Calculated properties

CS14 (space group R-3m, #166); HSE06+D3; average volume per atom 27.9 Å3/atom [experiment: volume = 25.30 Å³/atom (diffraction)]
C6H2Cl2O4 (space group P21/c, #14), pressurized to 6 GPa; rVV10; average volume per atom 10.2 Å3/atom [experiment: C6H2Cl2O4 (P21/c) at ambient pressure: volume = 12.31 Å³/atom (100 K, diffraction)]
Sc2PSe (space group Pmmn, #59), in the Sc2AsSe lattice; DFT-HSE06; elastic Debye temperature θ_D 451.6 K
Ag2HfSe3 (space group C2/m, #12), pressurized to 2 GPa; DFT-r2SCAN; maximum first-shell bond length around hafnium 3.210 angstrom; volume change -4.800 %
Ta3Ti2W3 (space group Immm, #71), uniaxially strained by +0.8% along [001]; r2SCAN+SOC; near-Fermi-level density of states (DOS, window half-width ≈ 0.2 eV) 0.976 states/eV per atom
ScSiSe3 (space group R-3, #148); vdW-DF3-opt2 (remark: doubtful: it includes the strain energy of another functional's geometry); formation enthalpy -1.06 eV atom⁻¹
C10H8As3O6Ta (space group C2, #5); r2SCAN+D3(BJ) (remark: doubtful); lattice constant a 10.05 angstrom
La4SeS3O4 (space group Cm, #8), pressurized to 4 GPa; DFT-r2SCAN (remark: doubtful); hole effective mass (harmonic mean over directions) 0.854 m_0
ZrPd4Au4 (space group I4/mmm, #139); DFT (LDA); near-Fermi-level density of states (DOS, window half-width ≈ 0.2 eV) 0.262 states/eV per atom
La3AsS3 (space group P21/m, #11); WC; theoretical E_g (direct) 0.210 eV
ordered In0.5Ga0.5Bi (space group C2/m, #12), +2.4% (001) biaxial strain, out-of-plane dimension fixed; DFT-r2SCAN; near-Fermi-level density of states (DOS, window half-width ≈ 0.2 eV) 0.348 states/eV per atom; elastic strain energy 9.673 meV atom⁻¹; mean in-plane stress σ_∥ (positive = tensile) 2.155 GPa
GdNi4In (space group F-43m, #216); MGGAC; near-Fermi-level density of states (DOS, window half-width ≈ 0.2 eV) 0.650 states/eV per atom; spin polarization P close to the Fermi level 22.35 %; largest local spin magnetic moment μ_spin 6.905 μ_B
ordered TaPtAl0.5In0.5 (space group P-4m2, #115); DFT (LDA); theoretical E_g (direct) 0.687 eV
Pb5HgS6 (space group C2/m), -0.8% biaxial strain in the (001) plane; DFT-r2SCAN; elastic strain energy 0.817 meV atom⁻¹; mean in-plane stress σ_∥ (positive = tensile) -0.606 GPa
TiSiC2 (space group P63mc), +1.5% uniaxial strain along [11-20]; DFT-PBEsol; theoretical E_g 1.11 eV
Tl (space group Im-3m); DFT-r2SCAN; near-Fermi-level density of states (DOS, window half-width ≈ 0.2 eV) 0.459 states/eV per atom; average band velocity magnitude at E_F 12.55 10⁵ m/s; modulus of rigidity (Hill average) 6.30 GPa; aggregate Young's modulus Y (VRH) 17.72 GPa; C11 36.31 GPa; C12 29.29 GPa [experiment: C11 = 43 GPa (at 523 K, by inelastic neutron scattering), C12 = 39 GPa (at 523 K, by inelastic neutron scattering); Tl (P63/mmc): shear modulus = 2.67 GPa, Young's modulus = 7.94 GPa (polycrystal, 298 K)]
Ge2S2SeTe (space group Pm); rev-vdW-DF2; formation enthalpy -0.15 eV atom⁻¹
AuAl (space group P21/m), +1% uniaxial strain along [001]; r2SCAN+rVV10; theoretical E_g 0.00 eV [experiment: unstrained AuAl (monoclinic B31, P21/m): band gap = 0 eV (metallic, no gap)]
CsHgInF6 (space group P312); DFT-PBEsol (remark: doubtful: two programs disagree under PBEsol); hole effective mass (harmonic mean over directions) 7.702 m_0
KLi2LaCl6 (space group R3, #146); sX-LDA; theoretical E_g 6.15 eV
CH4Sb2Te (space group P21212), at 0.5 GPa; r2SCAN+D4; theoretical E_g (direct) 0.496 eV
Fe3Pd5 (space group P4/mmm); DFT (LDA); near-Fermi-level density of states (DOS, window half-width ≈ 0.2 eV) 0.726 states/eV per atom; spin polarization P close to the Fermi level -50.53 %; largest local spin magnetic moment μ_spin 2.936 μ_B
Ba2Cu2AsSbF2 (space group P4mm, #99), biaxially strained by -1.2% in the (001) plane; PET-MAD-S 1.6 (machine-learned potential); elastic strain energy 0.934 meV atom⁻¹; mean in-plane stress σ_∥ (positive = tensile) -0.625 GPa
Ti3SnO (space group Pm-3m, #221); MS-B86bl (remark: doubtful); formation enthalpy -1.16 eV atom⁻¹